LaAlSi2 (P-3m1, No. 164) by optPBE-vdW -> calculated band gap 0.00 eV
Sc3MoRu2 (P4/mmm, No. 123) by PET-OMAD-S (machine-learned potential) -> bulk modulus 130 GPa
KNaLi2S2 (P4mm, No. 99) by WC -> volume 19.6 Å³ per atom
InAlP2 (P3m1, No. 156) by GFN1-xTB (tight binding) -> volume 23.8 Å³ per atom
Pd2AgB (R3m, No. 160) by AM05 -> density of states within about 0.2 eV of the Fermi level 0.239 states/eV per atom, mean Fermi velocity 8.085 10⁵ m/s
Ni4Zn3Al (I4/mmm, No. 139), external pressure of 5 GPa by HSE03 -> calculated band gap 0.00 eV
MgZn2Se3 (I-4m2, No. 119), -2% isotropic strain within the (001) plane by DFT-r2SCAN -> energy relative to the unstrained cell 4.436 meV/atom, mean in-plane stress, positive in tension -1.475 GPa
Ga4PSb3 (Cm), -2.4% biaxial strain in the (001) plane, other dimensions held by DFT-r2SCAN -> density of states within about 0.2 eV of the Fermi level 0.014 states/eV per atom, energy relative to the unstrained cell 14.22 meV/atom, mean in-plane stress, positive in tension -3.784 GPa
MgAgBi (P63mc) by vdW-DF-cx+U -> volume 24.3 Å³ per atom
BSi2P (I-42d, No. 122) by AM05 -> lowest optical phonon at the zone centre (negative if imaginary) 196.3 cm⁻¹
Sc2InAl3As6 (Pm) by r2SCAN+SOC -> density of states within about 0.4 eV of the Fermi level 0.260 states/eV per atom
CsMg2Cd2P3 (P4mm, No. 99) by AK13 -> electron effective mass 0.39 electron masses
Nb5Cr (Cmmm, No. 65), external pressure of 15 GPa by HISS -> density of states within about 0.2 eV of the Fermi level 0.844 states/eV per atom
Nb4Pt (Fmmm, No. 69) by DFT-PBEsol -> volume 17.0 Å³ per atom
Ti6O (P-31m, No. 162), -2% uniaxial strain parallel to [11-20] by DFT-r2SCAN (remark: without LO-TO splitting) -> highest zone-center phonon 521 cm⁻¹
cubic perovskite BaMoO3 (Pm-3m), +0.5% uniaxial strain along [001] by HSE12s (remark: without LO-TO splitting) -> highest zone-center phonon 559 cm⁻¹
Hg4SSe3 (Cm, No. 8) by SG4 -> formation energy -0.16 eV per atom
Mg6RhAg (I4/mmm, No. 139) by DFT-HSE06 -> density of states within about 0.2 eV of the Fermi level 0.257 states/eV per atom
BaNi2As2 (C2/m, No. 12) by DFT-r2SCAN -> electron-phonon coupling constant λ 0.598, electrons' mean free path at 300 K 3.163 nm
KNO3-III, +0.5% isotropic strain within the (10-10) plane by CHGNet 0.3.0 (machine-learned potential) -> energy relative to the unstrained cell 0.055 meV/atom, mean in-plane stress, positive in tension 0.108 GPa
Cd2GeTe4 (I-4), on the lattice of Hg2GeTe4 by vdW-DF3-opt2 -> calculated band gap 0.33 eV
RbYSeTe (R3m, No. 160) by DFT-r2SCAN -> volume 34.0 Å³ per atom
2H-YCuO2 (P6_3/mmc, No. 194) by DFT-HSE06 -> lattice constant a 3.522 Å, lattice constant c 11.41 Å, density 4.997 g/cm³, mean distance to the nearest neighbour 1.938 Å, mean distance from Y to its 6 nearest neighbours 2.278 Å; vs experiment: a = 3.522, c = 11.42 Å (powder)
AgAuPbO2 (C2/c, No. 15) by LAK -> electron effective mass 0.45 electron masses